First-principles data

## Ba₃InSe₄Cl [I4/mcm, no. 140], neutral In vacancy (V_In), cell size N_atoms = 36
HSE06 results
computed widest DOS gap near the Fermi level EF: 1.424 eV
computed HOMO-LUMO energy gap ΔEHL: 1.424 eV
net μ_spin per cell: 1 μ_B
largest single-site spin moment (m_max): 0.399 μ_B

## beta-Y₂Si₂O₇, Ag dopant on an Y site (Ag_Y), 1/6 substitution
DSH results
computed widest DOS gap near the Fermi level EF: 4.232 eV
computed HOMO-LUMO energy gap ΔEHL: 3.957 eV
net μ_spin per cell: 2 μ_B
largest single-site spin moment (m_max): 0.829 μ_B

## HfS₃ [P2₁/m, no. 11], Ru dopant on a S site (Ru_S) (site 2 of 3), 4.17% Ru-doped
HSE06 results
computed widest DOS gap near the Fermi level EF: 1.494 eV
computed HOMO-LUMO energy gap ΔEHL: 1.494 eV
net μ_spin per cell: 2 μ_B
largest single-site spin moment (m_max): 1.333 μ_B
measured: undoped HfS3 (monoclinic P2_1/m, P21/m): band gap 2.45 eV (single crystal, UV-VIS absorption)

## KVS₂O₈ [C2/m, no. 12], neutral Cu interstitial (Cuᵢ), cell size N_atoms = 36
HSE03 results
computed widest DOS gap near the Fermi level EF: 1.475 eV
computed HOMO-LUMO energy gap ΔEHL: 0.098 eV
net μ_spin per cell: 7 μ_B
largest single-site spin moment (m_max): 2.173 μ_B

## GaAlBN₃ [P2₁, no. 4]
r2SCAN+D3(BJ) results
computed widest DOS gap near the Fermi level EF: 4.627 eV
computed HOMO-LUMO energy gap ΔEHL: 4.627 eV

## ordered GaSe₀.₇₅S₀.₂₅ [Pmc2₁, no. 26], neutral Ga vacancy (V_Ga) (site 3 of 4), cell size N_atoms = 32
r2SCAN+rVV10 results
remark: doubtful: the cells may be in different spin or electronic states, so their differences needn't come from the stated change
computed widest DOS gap near the Fermi level EF: 1.387 eV

## hexagonal LaH₃O₃, neutral H vacancy (V_H), cell size N_atoms = 28
PBEsol+D3(BJ) results
computed widest DOS gap near the Fermi level EF: 3.275 eV
computed HOMO-LUMO energy gap ΔEHL: 0.220 eV

## K₂MnSe₂ [Ibam, no. 72]
PBE0 results
remark: not the ground state
computed widest DOS gap near the Fermi level EF: 3.309 eV
computed HOMO-LUMO energy gap ΔEHL: 3.309 eV
largest single-site spin moment (m_max): 4.468 μ_B

## KNaLaNbO₅ [P4/nmm, no. 129], Ge dopant on a Nb site (Ge_Nb), 1/4 substitution
HSE06 results
computed widest DOS gap near the Fermi level EF: 3.681 eV
computed HOMO-LUMO energy gap ΔEHL: 1.169 eV
net μ_spin per cell: 1 μ_B
largest single-site spin moment (m_max): 0.239 μ_B

## SrCO₃ [Imm2, no. 44], neutral O vacancy (V_O) (3-fold site), cell size N_atoms = 30
HSE06 results
computed widest DOS gap near the Fermi level EF: 4.814 eV
computed HOMO-LUMO energy gap ΔEHL: 4.814 eV

## Cs6Li9S2Br13 [P1], far pair
LDA results
computed widest DOS gap near the Fermi level EF: 2.784 eV
computed HOMO-LUMO energy gap ΔEHL: 0.541 eV

## In₇P₆Sb [P1, no. 1], Ge dopant on a P site (Ge_P) (site 4 of 6), 1/12 substitution
HSE06 results
computed widest DOS gap near the Fermi level EF: 0.597 eV
computed HOMO-LUMO energy gap ΔEHL: 0.000 eV

## BiSbSe3 [Pmn21], Pb substituting for Bi (5-fold site), 1 in 8
HSE06+D3(BJ) results
computed widest DOS gap near the Fermi level EF: 1.110 eV
computed HOMO-LUMO energy gap ΔEHL: 0.000 eV

## SrSn2As2 [R-3m], Ge substituting for Sn, 1 in 14
r2SCAN0 results
computed widest DOS gap near the Fermi level EF: 0.970 eV
computed HOMO-LUMO energy gap ΔEHL: 0.970 eV

## 4H-SiC [P63mc], Zn substituting for Si (site 2 of 2), 1 in 16
PBEsol results
computed widest DOS gap near the Fermi level EF: 1.421 eV
computed HOMO-LUMO energy gap ΔEHL: 0.000 eV
measured: undoped SiC (4H, P63mc): band gap 3.23 eV (indirect)

## BaSr₂Ti₃O₉ [P-3m1, no. 164], neutral Ti vacancy (V_Ti) (site 1 of 2), cell size N_atoms = 30
HSE03 results
computed widest DOS gap near the Fermi level EF: 1.006 eV
computed HOMO-LUMO energy gap ΔEHL: 0.927 eV
net μ_spin per cell: 4 μ_B
largest single-site spin moment (m_max): 0.579 μ_B